Calculated properties

formula	space group	case	method	remark	result	observed
β-RbCrCl₃	-	(110) facet, 12.0 Å thick	LDA	not the ground state; doubtful: it includes the strain energy of another functional's geometry	γ_surf 0.13 J/m2	-
Ba₂Ag₂SeTeF₂	P4mm	-	r²SCAN	-	a 4.448 Å; unit-cell edge length c 9.616 Å	-
InMnVF₆	P312	(11-20) facet, 5.5 Å thick	r2SCAN+rVV10	doubtful: it includes the strain energy of another functional's geometry	γ_surf 0.28 J/m2	-
Sc₅ZrRh₆	Cmmm	(010) facet, 13.5 Å thick	r²SCAN	-	⟨d_NN⟩ 2.734 Å; slab thickness d between the centres of the outermost atoms 11.59 Å; shortest interatomic distance d_min 2.615 Å	-
ZnSiO₃ (zinc metasilicate)	Pnma	-	SevenNet-0 (machine-learned potential)	-	Voigt–Reuss–Hill shear modulus 119.9 GPa; E_Hill 305.4 GPa; ν (Hill average) 0.274	-
Mg2YPd	Cmcm	-	HSE06	-	density of states N(E) averaged over approximately E_F ± 0.4 eV 0.459 states/eV per atom	-
rhombohedral BaTiO3	R3m	Cr substituting for Ti, 25% Cr	LC-ωPBE	doubtful	calculated largest energy gap near the Fermi level 8.232 eV	undoped BaTiO3 (tetragonal, P4mm): band gap 3.2 eV
elpasolite Rb₂NaNiF₆	-	(110) facet, 5.9 Å thick	HSE06	-	valence band maximum below the vacuum level 7.97 eV	-
Sc₆SiS₅	C2/m	Si-site In, 1 in every 4 substituted	PBEsol	-	density of states N(E) averaged over approximately E_F ± 0.4 eV 0.435 states/eV per atom	-
ordered Ga₀.₂₅Al₀.₇₅Sb	Amm2	Sb-site Se (next to 4 Al), 1 in every 16 substituted	PBEsol	-	energy of substitution -0.17 eV	-
LaPd5Al2	I4/mmm	-	PBEsol	-	C33 189.2 GPa; C44 57.51 GPa; ν (Hill average) 0.336; longitudinal sound speed in the polycrystalline material 4.723 km/s; isotropic aggregate V_S 2.345 km/s; Debye temperature derived from elastic moduli 310.2 K	-
Sr₂Au₂Sb	Immm	(010) facet, 9.9 Å thick	HSE06	doubtful	density of states N(E) averaged over approximately E_F ± 0.2 eV 0.320 states/eV per atom	-
CaB₂NbO₆	R-3	-	SCAN	-	density of states N(E) averaged over approximately E_F ± 0.4 eV 0.679 states/eV per atom	-
Pb8Sn2S5Se5	P-1	neutral S-on-Se antisite (site 1 of 3), 40-atom cell	B3LYP	-	calculated largest energy gap near the Fermi level 0.816 eV; calculated E_LUMO − E_HOMO 0.816 eV	-
HfNb₃C₄	Cmmm	Nb-site Ti (site 1 of 2), 1 in every 12 substituted	HSE06	-	energy of substitution -0.70 eV	-
Ba3Pd2Zn4	C2/m	Mg substituting for Zn (next to 1 Pd and 2 Zn), 1 in 12	r²SCAN	-	a 12.19 Å; b-axis lattice constant 4.527 Å; unit-cell edge length c 9.151 Å; ⟨d⟩ from the doped site to its 3 NNs 2.740 Å; volumetric strain based on volume per atom 1.514 %	-
cadmium silicon phosphide chalcopyrite	-	Cd-site Pb, 1 in every 10 substituted	PBEsol	-	calculated largest energy gap near the Fermi level 0.606 eV; calculated E_LUMO − E_HOMO 0.297 eV	undoped CdSiP2 (I-42d): band gap 2.2 eV
CoTe (cobalt(II) telluride)	P4/nmm	Te-site Cl, 1 in every 16 substituted	rVV10	-	energy of substitution 0.17 eV	-
NbAu2Zn3	P4/mmm	neutral N interstitial, 24-atom cell, from the pure elements	PET-OMat-S (machine-learned potential)	-	energy of formation -0.39 eV	-
Nb₄Mo	I4/m	(110) facet, 20.6 Å thick	optB86b-vdW	doubtful: it includes the strain energy of another functional's geometry	γ_surf 2.71 J/m2	-
CdHg₂SeTe₂	Imm2	(100) facet, 11.3 Å thick	HISS+SOC	-	EA 4.32 eV	-
Ti₄CP₂N	P-3m1	(11-20) facet, 6.3 Å thick	HSEsol	-	density of states N(E) averaged over approximately E_F ± 0.2 eV 0.332 states/eV per atom	-
ordered Zr₃In₀.₇₅Ga₀.₂₅	P4/mmm	neutral In on the Zr site (site 2 of 5), 32 atoms/cell	r2SCAN+SOC	-	density of states N(E) averaged over approximately E_F ± 0.4 eV 0.856 states/eV per atom	-
HfTi₃C₂N₂	P4/mmm	-	r²SCAN	-	density of states N(E) averaged over approximately E_F ± 0.4 eV 0.303 states/eV per atom	-